DFT results

With SevenNet-0 (machine-learned potential), we obtain for Al2 As1 Ga1 Sb2 in P3m1, no. 156 a bulk modulus B of 50 GPa. Calculations on HgO in P63mc with DFT (PBE) yield a bulk modulus B of 73 GPa. Measurements on HgO (Pnma) find a bulk modulus of 44 GPa (powder, high-pressure X-ray diffraction). With PET-OMat-S (machine-learned potential), we obtain for perovskite strontium ferrate(IV) a bulk modulus B of 128 GPa. Experiment gives SrFeO3 (Pm-3m) a bulk modulus of 146 GPa. With MACE-MPA-0 (machine-learned potential), we obtain for MnPtAs in P42/mmc a bulk modulus B of 122 GPa. With PET-OMat-S (machine-learned potential), we obtain for In4SbAs2P in P-42m a bulk modulus B of 46 GPa. Calculations on anatase hafnium oxide in I4₁/amd, no. 141 with SevenNet-0 (machine-learned potential) yield a bulk modulus B of 174 GPa. Experiment gives HfO2 (PbCl2 type, Pnma) a bulk modulus of 340 GPa. With r2SCAN meta-GGA, we obtain for Cu2GaScO4 in P-3m1 a bulk modulus B of 159 GPa. With MACE-MPA-0 (machine-learned potential), we obtain for B2 CoFe a bulk modulus B of 212 GPa. In the lab, CoFe (Pm-3m) shows a bulk modulus of 188 GPa (300 K). Calculations on Pb1 Si7 in I4̄2m, no. 121 with GFN1-xTB (tight binding) yield a bulk modulus B of 74 GPa. With PET-OMAD-S (machine-learned potential), we obtain for L12-ordered Au₃Cu a bulk modulus B of 156 GPa. Calculations on Li2MnO2 in Immm with DFT (PBEsol) (remark: not the ground state) yield a bulk modulus B of 98 GPa. With DFT (PBE), we obtain for CdCuSSe in Pmm2 a bulk modulus B of 58 GPa. With PET-OMat-S (machine-learned potential), we obtain for Ge3 N8 Sn3 in P6̄, no. 174 a bulk modulus B of 93 GPa. With SevenNet-0+D3(BJ) (machine-learned potential), we obtain for As4 Ga5 P1 in R3m, no. 160 a bulk modulus B of 67 GPa. With PET-OMat-S (machine-learned potential), we obtain for WTa3N4 in P2/m a bulk modulus B of 343 GPa. With PET-MAD-S 1.6 (machine-learned potential), we obtain for In2Ga2N3Sb in Pm a bulk modulus B of 96 GPa. Calculations on lead sulfide (PbS) in Fm3̄m, no. 225 (on the lattice of PbSe) with r²SCAN+rVV10 yield a bulk modulus B of 39 GPa. Experimentally, unstrained PbS (cubic, Fm-3m) has a bulk modulus of 62 GPa (293 K, polycrystal average from single-crystal data). With DFT-LDA, we obtain for selenium (Se) in P3₁21, no. 152 a bulk modulus B of 40 GPa. In the lab, Se (phase not stated) shows a bulk modulus of 9.1 GPa (measurement temperature between 1 and 300 K). Calculations on Cd3 S2 Se1 in C2, no. 5 with PBE+D3(BJ) (remark: doubtful) yield a bulk modulus B of 12 GPa. With DFT-LDA, we obtain for PbSe in Fm-3m (on the lattice of PbS) a bulk modulus B of 92 GPa. In experiments on unstrained PbSe (cubic, Fm-3m), the bulk modulus is 47.7 GPa (from elastic constants). Calculations on Al1 Ga5 N6 in R3, no. 146 with DFT (PBEsol) yield a bulk modulus B of 191 GPa. With PET-OMAD-S (machine-learned potential), we obtain for C1 Hf1 Mo1 P1 in P3m1, no. 156 a bulk modulus B of 212 GPa. Calculations on Mo1 P2 V1 in P3m1, no. 156 with PET-OMat-S (machine-learned potential) yield a bulk modulus B of 185 GPa. With DFT (PBEsol), we obtain for Cu2 Li1 Lu1 in Fm3̄m, no. 225 a bulk modulus B of 70 GPa.